DFT results

PbSi5C6 [P31m] by r2SCAN (remark: doubtful) -> electron effective mass 0.81 electron masses
scandium gallium aluminum oxide ScGa$_2$AlO$_6$ [R3], under biaxial strain of +3% in the (0001) plane by LDA -> computed band gap 3.01 eV
Ge$_5$Si$_7$ [P3m1] by MACE-MPA-0 (machine-learned potential) -> lowest optical phonon at the zone centre (negative if imaginary) 52.60 cm⁻¹
Ba3SrSi8 [Cmmm] by PBE (remark: doubtful: it includes the strain energy of another functional's geometry) -> formation energy -0.25 eV per atom
potassium lanthanum tin oxide KLaSn$_2$O$_6$ [Amm2] by HSE06@PBE -> computed smallest direct gap 3.240 eV
potassium sodium iodide KNaI$_2$ [R$\bar{3}$m], under biaxial strain of +3% in the (0001) plane by r2SCAN -> volume 40.0 Å³ per atom
ScCsRb₂F₆ [I4/m, No. 87], -2.4% biaxial strain parallel to (110) by r2SCAN (remark: doubtful) -> hole mass (harmonic mean over directions) 3.569 m_e
In$_6$GaTe$_6$Se [R3m], under biaxial strain of +2% in the (0001) plane by PBE -> density of states within about 0.4 eV of the Fermi level 0.410 states/eV per atom
magnesium zinc sulfide MgZn$_2$S$_3$ [P3m1] by LDA -> volume 19.5 Å³ per atom
rutile titanium(IV) oxide [P4$_2$/mnm], uniaxial strain ∥ [001]: +1% by MACE-MPA-0 (machine-learned potential) -> energy relative to the unstrained cell 1.123 meV/atom, uniaxial stress, positive in tension 3.361 GPa
FeNi5 [P-3m1], at 8 GPa by PBEsol -> magnetic moment 0.95 μB per atom
antimonic oxide [P2$_1$/c], at p = 5 GPa by r2SCAN -> longest distance from Sb to its first shell of neighbours 2.128 Å, change in volume -2.998 %
Ni-Au-Pd-In compound NiAuPd$_2$In$_2$ [P3m1], constrained to the NiAuCu$_2$In$_2$ lattice by BLYP -> density of states within about 0.2 eV of the Fermi level 0.459 states/eV per atom
Al$_2$NP [P3m1] by PBE (remark: without LO-TO splitting) -> highest zone-center phonon 631 cm⁻¹
ZrPdSe4 [P2/m], -1.2% uniaxial strain along [001] by rev-vdW-DF2 -> longest distance from Se to its first shell of neighbours 2.696 Å, mean transverse strain 0.369 %
MnCuSb [F-43m], on the lattice of MnPtSb by PBEsol -> mean distance to the nearest neighbour 2.660 Å, mean distance from the Cu site to its 8 nearest neighbours 2.660 Å
barium calcium tungsten oxide [I4/m], under biaxial strain of +2.4% in the (110) plane, other dimensions fixed by PBEsol -> lowest optical phonon at the zone centre (negative if imaginary) 25.33 cm⁻¹, mean electronic relative permittivity 4.529, long-wavelength refractive index (mean over directions) 2.128
Ruddlesden–Popper Sr$_3$Ti$_2$O$_7$, under biaxial strain of +2% in the (001) plane, other dimensions fixed by rigid-ion Morse (force field) -> energy relative to the unstrained cell 9.174 meV/atom, mean in-plane stress, positive in tension 5.279 GPa
Na2LiNi3O6 [P-1], -4.5% biaxial strain in the (010) plane, other dimensions held by PBEsol -> magnetic moment 0.25 μB per atom
Zn2Hg2Se3Te [Pm], at 2 GPa by PBEsol -> longest distance from Te to its first shell of neighbours 2.730 Å, change in volume -3.547 %
Ti$_2$GaSeS$_2$ [C2] by PBE -> volume 17.5 Å³ per atom
hafnium tin oxide HfSn$_3$O$_8$ [I$\bar{4}$2m], at p = 2.5 GPa by PET-MAD-S 1.6 (machine-learned potential) -> volume 11.2 Å³ per atom
Ga2NP [P3m1] by r2SCAN (remark: doubtful: it includes the strain energy of another functional's geometry) -> formation energy 0.01 eV per atom
Sr2FeNbO6 [P4/mmm] by optB86b-vdW -> magnetic moment 0.36 μB per atom
rock-salt PbTe [Fm-3m], -2.4% uniaxial strain along [001] by r2SCAN -> volume 34.0 Å³ per atom; vs experiment: unstrained PbTe (Fm-3m): volume 33.60 Å³/atom (diffraction)
cadmium tin oxide CdSnO$_2$ [P4/nmm] by PBE -> computed smallest direct gap 1.400 eV
Pb$_7$S$_6$Se [C2/m] by PBEsol -> volume 26.1 Å³ per atom
strontium lutetium manganese oxide Sr$_2$Lu$_2$MnO$_6$ [Cmce] by PBE+U -> largest spin moment on one atom 4.300 μB
Li$_2$TaSbO$_6$ [R$\bar{3}$] by AM05 -> elastic constant C13 102.6 GPa, elastic constant C33 244.8 GPa, elastic constant C44 114.8 GPa, Poisson's ratio (Hill average) 0.223, longitudinal speed of sound in a polycrystal 6.572 km/s, transverse speed of sound in a polycrystal 3.925 km/s
platinum indium silicide Pt$_5$InSi [P4/mmm] by PBE -> density of states within about 0.2 eV of the Fermi level 0.438 states/eV per atom
zinc indium aluminum oxide Zn$_3$InAlO$_6$ [R3m], at p = 9 GPa by revPBE+D3(BJ) -> computed band gap 0.00 eV
In$_2$AsN [P$\bar{4}$m2] by PBEsol (remark: doubtful) -> density of states within about 0.2 eV of the Fermi level 0.153 states/eV per atom